Computed values

With r2SCAN, we obtain for RbO3Br (R3m) an electron effective mass of 0.74 m0.
Calculations on Cu2SiO4 (I41/amd) (+0.8% biaxial strain in the (001) plane) with PBE yield a net spin moment of 0.27 μ_B/atom.
With PBE+SOC, we obtain for CHf3N2 (P2/m, no. 10) a theoretical energy gap of 0.00 eV.
Calculations on cubic Ag2O (Pn-3m) with PBE+D3(BJ) yield a mean atomic volume of 17.9 Å^3/atom. When it is measured, the volume is 17.50 Å³/atom (diffraction).
Calculations on Ge3N8Si2Sn (Pm, no. 6) ((001) biaxial strain, ε = +1%) with PBE yield a theoretical energy gap of 1.95 eV.
With PBEsol, we obtain for Ag2InMg (Fm-3m, no. 225) (using the LiAg2In cell parameters) (remark: without LO-TO splitting) an ω_max(Γ) of 234 cm⁻¹.
Calculations on CdPt2Sr2 (Immm, no. 71) (strained +2.25% in shear between [100] and [010]) with r2SCAN yield a DOS within ~0.2 eV of EF of 0.421 states/eV per atom, a strain energy of 1.416 meV per atom and a σ_shear of 0.815 GPa.
Calculations on SeSn2Te (R-3m, no. 166) with SevenNet-l3i5 (machine-learned potential) yield a mean atomic volume of 30.1 Å^3/atom.
With optB88-vdW, we obtain for N2SnZn (R-3m, no. 166) (using the ZnGeN2 cell parameters) (remark: without LO-TO splitting) an ω_max(Γ) of 657 cm⁻¹.
With PET-OMAD-S (machine-learned potential), we obtain for Ge2HfO8Zr (P422, no. 89) ((001) biaxial strain, ε = +2.4%) a strain energy of 14.90 meV per atom and a mean in-plane stress σ∥ (positive = tensile) of 9.523 GPa.
With rev-vdW-DF2, we obtain for F3MoN3Te (Cm, no. 8) (remark: doubtful) a directionally averaged hole effective mass (harmonic mean) of 0.282 m0.
With r2SCAN, we obtain for MgO4Zn3 (Cm, no. 8) a lattice parameter a of 11.80 Å, a cell parameter along the b axis of 3.255 Å, a c-axis lattice parameter of 5.615 Å, a ρ of 4.982 g/cm^3, an average nearest-neighbor distance of 1.968 Å and a conventional unit-cell parameter β of 118.4 degrees.
With PBE+D3(BJ), we obtain for Zn2Cl3Br (P3m1) a lowest zone-center optical phonon frequency (negative if imaginary) of 21.04 cm⁻¹ and a mean electronic dielectric constant ε∞ of 3.797.
Calculations on BiO4Sb (P-4m2, no. 115) (under an applied pressure of 8 GPa) with PBE+D3 (remark: doubtful) yield a DOS within ~0.2 eV of EF of 0.188 states/eV per atom.
With r2SCAN, we obtain for GeO4Si (Pmn21, no. 31) (strained +4.5% in shear between [001] and [100]) a theoretical minimum direct band gap of 3.860 eV.
Calculations on SSb2SeTe (R3m, no. 160) ((0001) biaxial strain, ε = +0.75%) with PBE+D3 yield an electron effective mass of 0.21 m0.
With PBE, we obtain for Al5InY2 (I4/mmm, no. 139) a DOS within ~0.2 eV of EF of 0.370 states/eV per atom, a G_VRH of 55.74 GPa, a Hill-averaged Young's modulus of 132.4 GPa, an elastic stiffness constant C11 of 148.0 GPa, an elastic stiffness constant C12 of 31.17 GPa and an elastic stiffness constant C13 of 32.99 GPa.
Calculations on Mn6AgZnN2 (P4/mmm) (+1.6% uniaxial strain along [100]) with MACE-MPA-0 (machine-learned potential) yield a mean atomic volume of 11.8 Å^3/atom.
With GFN1-xTB (tight binding), we obtain for a sheet of NbS2 a DOS within ~0.2 eV of EF of 1.477 states/eV per atom and a mean 2D Young's modulus of 49.09 N/m.
Calculations on HfN5Ti2Zr2 (I4/mmm, no. 139) ((110) biaxial strain, ε = -1.2%) with revPBE yield a DOS within ~0.2 eV of EF of 0.402 states/eV per atom.
With PBE, we obtain for Al3GaN4 (P-43m, no. 215) (+2% (001) biaxial strain, out-of-plane dimension fixed) a static dielectric constant ε0 of 9.6.
Calculations on PbCaZr2O6 (P4/mmm) with MACE-MPA-0 (machine-learned potential) yield a mean atomic volume of 14.6 Å^3/atom.
With PBE, we obtain for AlMg (P2/m, no. 10) (-0.5% axial strain in the [001] direction) a theoretical energy gap of 0.00 eV. In experiments on unstrained AlMg (phase not stated), the band gap is 0 eV (metallic, no gap).
With r2SCAN, we obtain for TiGeSiO6 (P2) (-3% biaxial strain in the (001) plane) (remark: doubtful) a directionally averaged hole effective mass (harmonic mean) of 2.575 m0 and a strain energy of 13.21 meV per atom.
With LAK, we obtain for MnPdAs (P-62m) a DOS within ~0.2 eV of EF of 0.284 states/eV per atom, a spin polarization near EF of 59.22 % and a largest atomic spin magnetic moment of 4.117 μ_B.
With PBEsol, we obtain for Al6As3P2Sb (P3m1, no. 156) an E_f of -0.24 eV atom⁻¹.
With PBEsol, we obtain for BaO6SrZr2 (Amm2, no. 38) ((001) biaxial strain, ε = +1%) a mean atomic volume of 14.6 Å^3/atom.
With PBEsol, we obtain for HfO6PbSnSr (Pmmm, no. 47) a theoretical energy gap of 3.16 eV.
With r2SCAN, we obtain for As4CdIn4S (R3m, no. 160) ((10-10) biaxial strain, ε = +1%) (remark: doubtful: the gap is so narrow that the bands may be crossed or inverted) a theoretical energy gap of 0.02 eV.
Calculations on Pb4Pt (P4/nbm, no. 125) (under an applied pressure of 4.5 GPa) with EAM (force field) yield a mean atomic volume of 26.6 Å^3/atom. Measurements on Pb4Pt (P4/nbm) at ambient pressure find a volume of 26.55 Å³/atom (diffraction).
Calculations on SSeSn (R3m, no. 160) with PBE yield an elastic stiffness constant C33 of 70.40 GPa and an elastic stiffness constant C44 of 19.10 GPa.
With GW (G₀W₀@PBE), we obtain for cuprite Cu2O (-1.5% axial strain in the [111] direction) a theoretical minimum direct band gap of 1.237 eV. Experiment gives unstrained Cu2O (cuprite, simple cubic, Pn-3m) a band gap of 2.12 eV (300 K, time-resolved two-photon photoemission).